Calculated properties

Ga3AlN4 (I-42m) by G0W0 with spin-orbit coupling → theoretical bandgap 4.01 eV [expt.: Al0.25Ga0.75N (alloy, amorphous): optical gap = 4.1 eV (film, from transmission cutoff near 300 nm, UV-visible transmission)]
IrSiS (P21/c) by HSE → theoretical bandgap 0.52 eV
SrLaGaSnO6 (Pc) by HSE → theoretical bandgap 4.42 eV
molybdenum disulfide (R-3m) by G0W0 with spin-orbit coupling → theoretical bandgap 1.42 eV
KNiPb4 (I4/mcm) by r²SCAN → theoretical bandgap 0.00 eV
Tl2CuCdScTe4 (P3m1) by HSE → theoretical bandgap 0.87 eV
BaCaMgWN4 (I-4) by DD-r²SCANH with spin-orbit coupling → theoretical bandgap 4.35 eV
Sc3O4 (Pm-3m) by GGA-PBEsol → theoretical bandgap 0.00 eV
Sn2As2S5 (P-3m1) by r²SCAN → theoretical bandgap 0.37 eV
Ag2Hg2AsI2Br (P-4m2) by r²SCAN → theoretical bandgap 0.54 eV
LiSr2Al(CN2)4 (Pban) by r²SCANh → theoretical bandgap 5.23 eV
BaZnOS (Cmcm) by r²SCANh → theoretical bandgap 3.34 eV [expt.: band gap = 3.9 eV (powder, diffuse reflectance)]
LuAgMgTe3 (R3m) by HSE → theoretical bandgap 2.03 eV
Li2Mg12ScAlO16 (Pmmm) by DD-r²SCANH → theoretical bandgap 8.66 eV
Si2Te3 (C2) by HSE → theoretical bandgap 1.89 eV [expt.: Si2Te3 (P-31c): band gap = 2.2 eV]
rock-salt zirconium carbide by GGA-PBEsol → theoretical bandgap 0.00 eV
calcium manganite (R-3) by r²SCAN+U → theoretical bandgap 2.72 eV [expt.: CaMnO3 (Pnma): optical gap = 1.55 eV (at room temperature, from the onset of optical conductivity)]
beryllium phosphide (Pmma) by HSE → theoretical bandgap 1.19 eV
Cd2GeAs4 (Pnma) by HSE → theoretical bandgap 0.75 eV
Cu2ZnSnO4 (C2/m) by HSE → theoretical bandgap 1.82 eV
MgGa6Al5Nb3O24 (Cm) by HSE → theoretical bandgap 2.10 eV
PoTe2 (P-3m1) by optB86b-vdW → theoretical bandgap 0.00 eV
metaboric acid (Cc) by HSE → theoretical bandgap 9.10 eV
ScSb3O6 (P21) by HSE → theoretical bandgap 3.44 eV
Pd4Be3Si (R3) by r²SCAN → theoretical bandgap 0.00 eV
Mg3ZnSb8 (C222) by HSE → theoretical bandgap 1.21 eV
Li7Nb8O24 (P1) by HSE → theoretical bandgap 2.34 eV
CuBe3AlO5 (P3m1) by HSE → theoretical bandgap 3.71 eV
K2Ba6Cd7Sn9Ge30 (R3) by HSE → theoretical bandgap 0.64 eV
Zn5Ga20O2N22 (Imm2) by HSE → theoretical bandgap 2.24 eV
Na2Zn4W4SiO16F6 (C2/m) by r²SCANh → theoretical bandgap 4.39 eV
Y2NF2 (P-3m1) by r²SCAN+D4 → theoretical bandgap 0.00 eV